SCAN predicts that half-Heusler NiErSb has a max. atomic spin moment ms of 3.054 Bohr magnetons.

DFT-LDA gives ZnCdSiTe4 [Aem2, #39] (remark: doubtful: it includes the strain energy of another functional's geometry) a total-energy difference E − E(ordered I-4) of 1.433 meV atom⁻¹.

DFT (PBE) gives face-centered cubic elemental silver a mean Fermi velocity ⟨vF⟩ of 13.88 10⁵ m/s, a G_VRH of 27.63 GPa, a VRH-averaged elastic modulus E of 75.35 GPa, a single-crystal elastic constant C11 of 111.9 GPa, a single-crystal elastic constant C12 of 82.15 GPa and a single-crystal elastic constant C44 of 41.79 GPa. In experiments on Ag (Fm-3m), the shear modulus is 28 GPa (fcc), the Young's modulus is 75 GPa (fcc), the C11 is 119 GPa (single crystal), the C12 is 92 GPa (cubic, single crystal, 298 K, adiabatic) and the C44 is 45.4 GPa (cubic, 298 K).

MACE-MPA-0+D3(BJ) (machine-learned potential) gives tantalum(V) oxide [Cm, #8] (+1.5% strain applied along the [001] axis) an E(ε) − E(0) of 2.531 meV atom⁻¹ and a σ (uniaxial, tension positive) of 4.188 GPa.

DFT (PBEsol) gives BaSrHfTiO6 [P4/mmm] a mean atomic volume of 13.1 Å^3/atom.

DFT (PBE) predicts that CuInGeS4 [I-4] (-2.4% biaxial strain in the (001) plane) has a directional harmonic mean hole mass ⟨1/mh*⟩⁻¹ of 0.480 m₀, an E(ε) − E(0) of 3.785 meV atom⁻¹ and an avg. in-plane stress (+ = tension) of -1.012 GPa.

HSE06@PBE gives α-trisilicon tetranitride [P31c, #159] (P = 1.5 GPa) a theoretical E_gap of 6.10 eV. As measured, Si3N4 (P31c) at ambient pressure has an optical gap of 5.6 eV (powder, diffuse reflectance edge).

DFT (PBE) gives GaCu2ScO4 [P2/m, #10] a mean distance d_avg of the 6 nearest atoms from the Ga site of 2.043 Å.

HSE06 hybrid DFT predicts that an ultrathin sheet of zirconium(IV) selenide (lattice parameters set to PtSe2 values) has an IP of 5.92 eV.

DFT (PBEsol) gives barium silicide [P6/mmm, #191] (remark: without LO-TO splitting) a highest optical phonon frequency at Γ of 433 cm⁻¹. Measurements on BaSi2 (orthorhombic, Pnma) find a highest zone-centre phonon of 486 cm⁻¹ (film, Raman microscopy).

PBE+U predicts that Ti2MnCuF11 [C2/m, #12] has a mean atomic volume of 13.3 Å^3/atom.

DFT (PBEsol) gives Ga5As3Sb2 [R3m, #160] ((11-20) in-plane biaxial strain of +3.6%, no out-of-plane cell relaxation) an E(ε) − E(0) of 25.91 meV atom⁻¹ and an avg. in-plane stress (+ = tension) of 4.446 GPa.